Crystal  Space group  Method  Stiffness matrix element C12 [GPa]  Stiffness matrix element C44 [GPa]  Largest local spin magnetic moment μ$_{spin}$ [μB]  ν$_{VRH}$  v$_{L}$ (polycrystal) [km s⁻¹]  Transverse acoustic velocity v$_{T}$ in polycrystalline form [km s⁻¹]  experiment
β-cobalt metal  -  PBE  172.9  147.2  1.686  0.290  6.300  3.424  C12 = 160 GPa (298 K), C44 = 92 GPa (298 K), Poisson's ratio = 0.337 (β (fcc), 298 K); Co (P63/mmc): transverse speed of sound = 3000 m/s; Co (cubic close-packed (fcc), nanocrystalline, Fm-3m): ordered moment = 1.8 μB (film, 21.6 nm, for Co, 300 K, SQUID magnetometry); Co (fcc + hcp): longitudinal speed of sound = 5.749 km/s (polycrystal, cast, mixed 33% fcc and 67% hcp)
Ni  Fm-3m  LDA  207.6  156.5  0.541  0.306  6.455  3.411  C12 = 154.9 GPa (fcc, 298 K), C44 = 124.7 GPa (cubic, single crystal, 298 K), ordered moment = 0.6 μB (fcc, for Ni, 0 K, neutron diffraction), Poisson's ratio = 0.31 (polycrystal, 295 K), longitudinal speed of sound = 5.79 km/s, transverse speed of sound = 2990 m/s (polycrystal, unmagnetized)